Computed values

Calculations on a (011)-oriented surface of Lu$_{6}$Ni$_{2}$Sn (space group #71) (without spin polarization) with r2SCAN yield a surface energy of 1.31 J/m².
Calculations on delafossite YCuO$_{2}$ (space group #166) with r2SCAN+U yield a bulk modulus of 126 GPa.
With r2SCAN, we obtain for a (100)-oriented surface of blue gold (AuIn$_{2}$) a surface energy of 0.75 J/m².
With r2SCAN+rVV10, we obtain for a (100)-oriented surface of K$_{2}$TeS$_{4}$ (space group #12) a surface energy of 0.34 J/m².
With r2SCAN, we obtain for YTh$_{2}$B$_{6}$C$_{3}$ (space group #191) a shear modulus of 137 GPa and a Young's modulus of 328 GPa.
In the lab, LaAs2 (Cc) shows a volume of 24.90 Å³/atom (295 K, diffraction). With r2SCAN, we obtain for LaAs2 (space group P21/c) a volume of 25.5 Å³ per atom.
With r2SCAN+U, we obtain for Ba$_{2}$MnO$_{4}$ (space group #139) a largest atomic moment of 2.62 μB, a magnetisation of 0.00 T and a lead of parallel spins over the best other order of -27 meV per magnetic atom.
With r2SCAN+rVV10, we obtain for BaSnS$_{2}$ (space group #14) a bulk modulus of 33 GPa.